| Formula | Space group | Case | Functional | Remark | Volume [Å^3/atom] | experiment |
|---|---|---|---|---|---|---|
| LuLaRu6Si4 (lutetium lanthanum ruthenium silicide) | P6/mmm, No. 191 | -1% biaxial strain in the (0001) plane | PET-OMAD-S (machine-learned potential) | - | 15.8 | - |
| Ga2AlAs2Sb | P3m1, No. 156 | - | DFT (PBEsol) | - | 24.7 | - |
| 1T-vanadium(IV) telluride | - | - | DFT-LDA | - | 23.7 | VTe2 (C2/m): volume 24.47 Å³/atom (diffraction) |
| Sn2LaNbO6 (tin lanthanum niobium oxide) | P4/mmm, No. 123 | - | MACE-MPA-0 (machine-learned potential) | - | 16.4 | - |
| rhombohedral elemental antimony | R-3m, No. 166 | +3.6% biaxial strain in the (0001) plane | DFT (PBE) | - | 32.9 | unstrained Sb (R-3m): volume 29.96 Å³/atom (4 K, diffraction) |
| CdTeMoO6 | P-42_1m, No. 113 | +1% biaxial strain in the (001) plane | PBE+D3(BJ) | - | 14.3 | unstrained CdTeMoO6 (P-421m): volume 14.07 Å³/atom (293 K, diffraction) |
| LiZrPt2 intermetallic | Fm-3m, No. 225 | at 4 GPa | PW91 | - | 16.2 | - |
| AuAgCu2 intermetallic | P4/mmm, No. 123 | - | EAM (force field) | - | 14.6 | - |
| NbW3S7Se | P3m1 | +2% uniaxial strain along [1-100] | GFN1-xTB (tight binding) | - | 17.4 | - |
| ScNiO3 (scandium nickel oxide) | P4mm, No. 99 | at 6 GPa | SevenNet-l3i5 (machine-learned potential) | - | 10.4 | - |
| 4H-carborundum | - | -2.4% biaxial strain in the (0001) plane | SevenNet-0 (machine-learned potential) | - | 10.1 | unstrained SiC (24-layer polytype, R3m): volume 10.37 Å³/atom (diffraction) |
| Sc5InN6 (scandium indium nitride) | C2/m, No. 12 | -0.5% biaxial strain in the (001) plane | SevenNet-l3i5 (machine-learned potential) | - | 11.7 | - |
| InGaAl4Sb6 (indium gallium aluminum antimonide) | P3m1, No. 156 | - | PET-OMat-S (machine-learned potential) | - | 31.2 | - |
| TaNiAl2 intermetallic | I4/mmm, No. 139 | - | SevenNet-l3i5 (machine-learned potential) | - | 15.1 | - |
| cubic lead hafnium oxide | - | - | DFT (PBEsol) | - | 13.9 | PbHfO3 (Pbam): volume 14.12 Å³/atom (diffraction) |
| Co2Al13Cd intermetallic | Amm2, No. 38 | -0.5% biaxial strain in the (001) plane | CHGNet 0.3.0 (machine-learned potential) | doubtful: it relaxed to a cell whose proportions differ from the given one's by over 8% | 16.9 | - |
| Sn2SiC | R3m, No. 160 | at 6 GPa | rev-vdW-DF2 | - | 18.8 | - |
| HfWO5 (hafnium tungsten oxide) | Pm, No. 6 | -0.75% biaxial strain in the (100) plane | SevenNet-0 (machine-learned potential) | - | 14.1 | - |
| LiBiI4 (lithium bismuth iodide) | Imma, No. 74 | -0.5% biaxial strain in the (001) plane | PET-OMat-S (machine-learned potential) | - | 40.6 | - |
| trigonal tellurium | P3_221, No. 154 | +0.8% uniaxial strain along [11-20] | PET-OMat-S (machine-learned potential) | doubtful: it relaxed to a cell whose proportions differ from the given one's by over 8% | 35.3 | unstrained Te (P3221): volume 33.77 Å³/atom (diffraction) |
| CrCuSeTe | P3m1 | +0.8% uniaxial strain along [0001] | MACE-MPA-0 (machine-learned potential) | - | 19.9 | - |
| lithium bromide | F-43m, No. 216 | - | r2SCAN meta-GGA | - | 25.3 | LiBr (Fm-3m): volume 20.81 Å³/atom (diffraction) |
| Yb3YNi4Sb4 (ytterbium yttrium nickel antimonide) | P-43m, No. 215 | at 12 GPa | MACE-MPA-0 (machine-learned potential) | - | 18.8 | - |
| GeSiO4 | P-3m1, No. 164 | - | r2SCAN meta-GGA | - | 18.7 | - |